Simulation summary

SCAN+rVV10 predicts that Pb2SiO4 (space group Pnma, orthorhombic) has a calculated smallest direct gap of 3.584 eV.
GGA-PBEsol predicts that YLuAl2O6 (space group P4/mmm, tetragonal) (constrained to the LaLuAl2O6 lattice) has a calculated smallest direct gap of 3.123 eV.
PBE0 gives MgAgCl3 (space group P-31m) a calculated band gap of 5.37 eV.
r²SCAN gives A15 Nb3Sn (space group Pm-3n, cubic) (under biaxial strain of -3% in the (110) plane) a volume of 18.2 Å^3/atom. Experimentally, unstrained Nb3Sn (Pm-3n) has a volume of 18.64 Å³/atom (diffraction).
HSE gives Ba2CdSe2F2 (space group P-4m2, tetragonal) a calculated smallest direct gap of 2.881 eV.
PET-OMat-S (machine-learned potential) predicts that Mg3NiAu2 (space group P4/mmm, tetragonal) has an E_form of -0.45 eV/atom.
AM05 predicts that Nb2V3Fe (space group R-3m, rhombohedral) has a N(E) within ~0.2 eV of E_F of 0.969 states/eV per atom.
r2SCAN+D4 gives IBrCl2 (space group P-1, triclinic) a hole effective mass (harmonic mean over directions) of 2.186 m0.
PBEsol+DMFT gives NiTiO3 (space group R-3, rhombohedral) (R-3 ordering, 62% unlike pairs) (remark: not the ground state) a largest long-lived d-shell local moment in the paramagnetic state of 1.854 μ_B and a largest instantaneous d-electron local moment of 1.898 μ_B.
rev-vdW-DF2 gives InAlSb2 (space group R3m) a minimum optical phonon frequency ω_min at the Γ point (imaginary modes negative) of 39.05 1/cm.
GGA-PBEsol predicts that La2Au6Si (space group P-3m1, trigonal) (remark: without LO-TO splitting) has a maximum zone-center phonon frequency (no LO-TO splitting) of 256 1/cm.
GGA-PBEsol predicts that HfSiC2 (space group Pmc21, orthorhombic) has a volume of 12.5 Å^3/atom.